DFT results

Task: estimate the r2SCAN result for the 121Sb Mössbauer resonance in hexagonal rhodium zirconium antimonide (Rh2ZrSb) (P63/mmc).
Answer: δIS (Sb, rel. to InSb) 2.77 mm/s, Mössbauer quadrupole coupling of antimony -6.85 mm/s, principal component of the electric field gradient at the antimony site 15.6 ×10²¹ V/m² and asymmetry parameter η of the Sb EFG tensor 0.00

Task: estimate the r2SCAN result for monoclinic barium nickel carbide (Ba3NiC4) (C2/m).
Answer: volume-normalised absorption cross-section of a small spherical particle in water over 400–700 nm 25 μm²/μm³ and volume-normalised absorption cross-section of a small spherical particle in water over 700–1350 nm 13 μm²/μm³

Q: What does r2SCAN give for CaAu4In (Cmcm)?
A: The absolute value of the nuclear quadrupole coupling constant of indium is 174 MHz and the frequency of the uppermost In NQR line is 26.9 MHz.

Task: estimate the r2SCAN result for monoclinic Ta-W-Mo compound Ta6W2Mo (C2/m).
Answer: free-carrier plasma energy without interband screening 6.32 eV, lowest of the three principal unscreened plasma energies 5.44 eV, lowest plasmon energy 23.33 eV, −Re(ε)/Im(ε) at a wavelength of 633 nm 0.04, solar energy absorption of an opaque layer 35 % and VLT (10 nm film) 23 %

Q: What does r2SCAN give for monoclinic copper gallium tungsten oxide (CuGaW2O8) (C2/c)?
A: The 5d orbital population per W atom (occupied states) is 3.1, the centre of gravity of the occupied W 5d states with respect to the top of the valence band is -6.59 eV, the 2p orbital population per O atom (occupied states) is 4.9 and the centre of gravity of the occupied O 2p states with respect to the top of the valence band is -5.25 eV.

Q: What does r2SCAN give for hexagonal bismuth scandium nitride (BiSc4N3) (P63/mmc)?
A: The Bader partial charge averaged over Bi sites is -0.98 e, the Bader partial charge averaged over Sc sites is 1.71 e and the Bader partial charge averaged over N sites is -1.96 e.

Task: estimate the r²SCAN + spin-orbit coupling result for orthorhombic lithium thallium silver telluride (LiTl2AgTe2) (Ibam).
Answer: VB spin splitting 0.00 meV, linear spin-splitting coefficient for holes 0.00 eV Å, spin splitting ΔCB 0.00 meV and k-linear conduction-band spin-splitting coefficient 0.00 eV Å

Task: estimate the HSE06 result for Hf4Ru7As6 (Im-3m).
Answer: computed energy band gap 0.00 eV

Task: estimate the r²SCAN+rVV10 result for C6H2O2F4 (P21/c).
Answer: E_hull 317 meV per atom, E_coh per atom 5.12 eV/atom and ρ_calc 2.13 g/cc

Q: What does r2SCAN give for tetragonal yttrium ruthenium palladium germanide (YRuPdGe2) (I-4m2)?
A: The formation energy is -0.75 eV/atom.

Task: estimate the r2SCAN result for tetragonal La-Cu-Zn-Al compound La2CuZn4Al3 (P-4m2).
Answer: volume-normalised absorption cross-section of a small spherical particle in water over 400–700 nm 16 μm²/μm³ and volume-normalised absorption cross-section of a small spherical particle in water over 700–1350 nm 6.2 μm²/μm³

Task: estimate the r2SCAN result for tetragonal AlFO3Sr2 (P4/nmm).
Answer: compression modulus 118 GPa

Task: estimate the r2SCAN result for tetragonal palladium gallium arsenide (Pd6GaAs) (P4/mmm).
Answer: volume 14.8 Å³/atom

Task: estimate the r2SCAN result for hexagonal vanadium rhodium arsenide (VRhAs) (P-62m).
Answer: magnetization M 0.00 μB per atom

Q: What does r2SCAN give for RbSc5S8 (C2/m)?
A: The Bader partial charge averaged over Rb sites is 0.86 e, the Bader partial charge averaged over Sc sites is 1.87 e and the Bader partial charge averaged over S sites is -1.28 e.

Q: What does r²SCAN+U give for hexagonal potassium cobalt oxide (K3CoO3) (P63/m)?
A: The volume is 20.0 Å³/atom.

Q: What does HSE06 give for tetragonal cesium silver oxide (CsAgO) (I4/mmm)?
A: The computed lowest direct bandgap is 2.74 eV and the computed energy gap including spin-orbit interaction is 2.73 eV.

Task: estimate the r²SCAN+U+rVV10 result for triclinic copper rhenium oxide (CuRe2O8) (P-1).
Answer: net magnetization 0.070 T
Experiment gives CuRe2O8 (C2/m) a saturation moment per atom of 0.09091 μB (powder, 2 K, VSM M-H curve to 9 T).

Q: What does r2SCAN give for tetragonal Ti-Fe-Rh compound Ti2FeRh9 (P4/mmm)?
A: The volume is 13.8 Å³/atom.

Task: estimate the r²SCAN+rVV10 result for monoclinic strontium scandium selenide (SrSc2Se4) (P2/m).
Answer: principal component of the electric field gradient at the strontium site -3.45 ×10²¹ V/m², asymmetry parameter η of the Sr EFG tensor 0.60, absolute value of the nuclear quadrupole coupling constant of strontium 25.4 MHz and frequency of the uppermost Sr NQR line 4.11 MHz

Q: What does r2SCAN give for cubic barium lanthanum tin oxide (Ba4LaSn3O12) (Im-3m)?
A: The imaginary part of the interband dielectric function at 0.5 eV is 3.0, the imaginary part of the interband dielectric function at 0.75 eV is 2.7, the imaginary part of the interband dielectric function at 1 eV is 0.64, the imaginary part of the interband dielectric function at 1.25 eV is 0.55, the imaginary part of the interband dielectric function at 1.5 eV is 0.51 and the imaginary part of the interband dielectric function at 2 eV is 0.18.

Q: What does r²SCAN+rVV10 give for orthorhombic C6H7NO3S (Pca21)?
A: The energy spacing of the two uppermost valence bands is 0.00 eV.

Q: What does r²SCAN+rVV10 give for Y3Te2Se (I4/mmm)?
A: The volume is 27.3 Å³/atom.

Q: What does r²SCAN+rVV10 give for TiTeSe4 (P2/m)?
A: The electron effective mass m* is 0.81 mₑ.

Task: estimate the r²SCAN+rVV10 result for tetragonal As2NSr4 (I4/mmm).
Answer: magnetization M 0.08 μB per atom

Q: What does r²SCAN+rVV10 give for triclinic C13H9ClO2 (P-1)?
A: The compression modulus is 12 GPa.

Q: What does r²SCAN+rVV10 give for triclinic cesium rhodium neptunium selenide (Cs2RhNp2Se6) (P-1)?
A: The formation energy is -1.36 eV/atom.

Q: What does r2SCAN give for hexagonal Y-Mg-Ag compound YMgAg (P-62m)?
A: The shear modulus G is 19.0 GPa, the E is 51.6 GPa, the Poisson ratio is 0.36, the ρ_calc is 5.21 g/cc, the K is 61.6 GPa and the AU is 2.2.

Task: estimate the r2SCAN result for monoclinic barium tin oxide (BaSnO2) (P21/c).
Answer: electron DOS effective mass 0.80 mₑ, effective conduction band density of states (300 K) 1.8e+19 cm⁻³, CB1–CB2 separation 0.57 eV, mh* 0.90 mₑ, valence band DOS mass 1.7 mₑ and effective density of states in the valence band at room temperature 5.8e+19 cm⁻³

Task: estimate the r2SCAN result for orthorhombic Sc-Ni-Al compound Sc2Ni2Al (Immm).
Answer: imaginary part of the interband dielectric function at 3 eV 14 and imaginary part of the interband dielectric function at 5 eV 7.0

Task: estimate the r²SCAN+rVV10 result for the 155Gd Mössbauer resonance in orthorhombic barium gadolinium gold telluride (BaGdAuTe3) (Cmcm).
Answer: gadolinium isomer shift δIS (rel. to source in SmPd3 matrix) 0.60 mm/s, Mössbauer quadrupole coupling of gadolinium -1.89 mm/s, principal component of the electric field gradient at the gadolinium site -4.29 ×10²¹ V/m² and asymmetry parameter η of the Gd EFG tensor 0.92

Task: estimate the r²SCAN+rVV10 result for Y3Zr3RuBi2 (P-62m).
Answer: formation energy -0.58 eV/atom